Calculated properties

Calculations on Ti3SnO (space group Cmcm) with r2SCAN yield a bulk elastic modulus of 146 GPa.

With r2SCAN, we obtain for ScRbS2 (space group R-3m) a bulk elastic modulus of 52 GPa.

With r2SCAN, we obtain for Ru3Sr2O8 (space group C2/m) a bulk elastic modulus of 127 GPa.

Measurements on ThC (Fm-3m) find a bulk modulus of 147 GPa (for a composition of about ThC₀.₉₅, at 300 K, by x-ray diffraction under pressure, on a powder). With r2SCAN, we obtain for rock-salt thorium monocarbide a bulk elastic modulus of 139 GPa.

Experiment gives SrS (Fm-3m) a bulk modulus of 58 GPa (powder). Calculations on rock-salt strontium sulfide (space group Fm-3m) with r2SCAN yield a bulk elastic modulus of 52 GPa.

As measured, BaBr2 (Pnma) has a bulk modulus of 38.6 GPa. Calculations on orthorhombic BaBr2 (space group Pnma) with r2SCAN+rVV10 yield a bulk elastic modulus of 31 GPa.

Calculations on InMoHf2 (space group P4/mmm) with r2SCAN yield a bulk elastic modulus of 132 GPa.

Calculations on NbPtGe (space group Pnma) with r2SCAN yield a bulk elastic modulus of 204 GPa.

Calculations on Fe3B2 (space group P4/mbm) with r2SCAN yield a bulk elastic modulus of 233 GPa.

With r2SCAN+rVV10, we obtain for SnGe7Te8 (space group Fm-3m) a bulk elastic modulus of 54 GPa.

Calculations on Gd3NCl6 (space group P-1) with r2SCAN+rVV10 yield a bulk elastic modulus of 41 GPa.

With r2SCAN, we obtain for Cu6PtPd3 (space group P21/m) a bulk elastic modulus of 179 GPa.

With r2SCAN, we obtain for Sn3Fe2Mn (space group Cmmm) a bulk elastic modulus of 67 GPa.

Calculations on molybdenum(III) oxide (space group R-3c) with r2SCAN yield a bulk elastic modulus of 294 GPa.

Calculations on triclinic CaGe2O5 with r2SCAN yield a bulk elastic modulus of 135 GPa.

As measured, Ta5N6 (P63/mcm) has a bulk modulus of 287 GPa (powder, synchrotron XRD in a diamond anvil cell to 41 GPa). Calculations on Ta5N6 (space group P63/mcm) with r2SCAN yield a bulk elastic modulus of 309 GPa.

Calculations on Pt8Mn (space group I4/mmm) with r2SCAN yield a bulk elastic modulus of 251 GPa.

With r2SCAN, we obtain for Fe4YSi2 (space group Pnnm) a bulk elastic modulus of 135 GPa.

With r2SCAN, we obtain for CoFeTiGe (space group F-43m) a bulk elastic modulus of 183 GPa.

Calculations on BaSr2As2O8 (space group R-3m) with r2SCAN yield a bulk elastic modulus of 87 GPa.

Calculations on Sn2RuLa (space group Cmcm) with r2SCAN yield a bulk elastic modulus of 92 GPa.

Calculations on Rb2GeS3 (space group C2/m) with r2SCAN+rVV10 yield a bulk elastic modulus of 20 GPa.

With r2SCAN, we obtain for Ta2HfN (space group P4/nmm) a bulk elastic modulus of 225 GPa.

With r2SCAN, we obtain for Mn3GeN (space group I4/mcm) a bulk elastic modulus of 105 GPa.